compound	space group	theory	E_form [eV/atom]	observed
K2CuBr2Cl2	Cmmm	r²SCAN+rVV10	-1.48	-
C₃₂H₃₀Si₂	P1̄	r²SCAN+rVV10	0.00	-
La₂Co₂Ni	C2/m	DFT (r2SCAN)	-0.07	-
Cu₃CrS₄	I4̄2m	DFT (r2SCAN)	-0.49	-
NdPt2Si2	P4/nmm	DFT (r2SCAN)	-1.19	-
Mn2MoGa	P4/mmm	DFT (r2SCAN)	-0.06	-
Sr₃Cu₂TaO₉	P3̄m1	DFT (r2SCAN)	-2.25	-
Ca₄AuIn₃	P4/mmm	DFT (r2SCAN)	-0.63	-
GdPa2O6	Immm	DFT (r2SCAN)	-3.94	-
Pt₃Zn₁₀	Cm	DFT (r2SCAN)	-0.41	-
C₄H₁₀N₄O₂	P2₁/c	r²SCAN+rVV10	-0.24	-
Fr2TiS3	Cmcm	r²SCAN+rVV10	-1.61	-
NaCoRhF₆	P312	r²SCAN+U	-2.29	-
TaMnFeGe	F-43m	DFT (r2SCAN)	-0.08	-
C14 Laves phase TiFe₂	-	DFT (r2SCAN)	-0.21	formation enthalpy -87.446 kJ/mol (298 K)
BaSr2CaCu	P4/mmm	DFT (r2SCAN)	0.05	-
FeSeO4	Pnma	r²SCAN+U	-1.11	-
PdGa₅	I4/mcm	DFT (r2SCAN)	-0.22	-
La₅Au₄Ga	P4/mmm	DFT (r2SCAN)	-0.80	-
CaRh₂Sn	Fm3̄m	DFT (r2SCAN)	-0.58	-
Na3Pm2BiSe6	C2/m	r²SCAN+rVV10	-1.60	-
Y₅Ir₄Pd	P4/mmm	DFT (r2SCAN)	-0.88	-
Pb₃HgI₆Br₂	C2/m	r²SCAN+rVV10	-0.66	-
GeAsTe₂	Pmmm	r²SCAN+rVV10	0.07	-
InSnF₃	P2₁/m	r²SCAN+rVV10	-2.17	-
HfIrPdGa	I4̄m2	DFT (r2SCAN)	-0.81	-
C32H28N2S4	P-1	r²SCAN+rVV10	0.02	-
hexagonal ditantalum nitride	P3̄1m	DFT (r2SCAN)	-1.03	formation enthalpy -270.7 kJ/mol (298.15 K, combustion bomb calorimetry)
Y2CuAg3	P4mm	DFT (r2SCAN)	-0.25	-
Y₂Ta₂GeSi	P4mm	DFT (r2SCAN)	-0.69	-
CoPt₅Zn₄	P4/mmm	DFT (r2SCAN)	-0.52	-
Na₅UO₆	C2/m	DFT (r2SCAN)	-2.26	-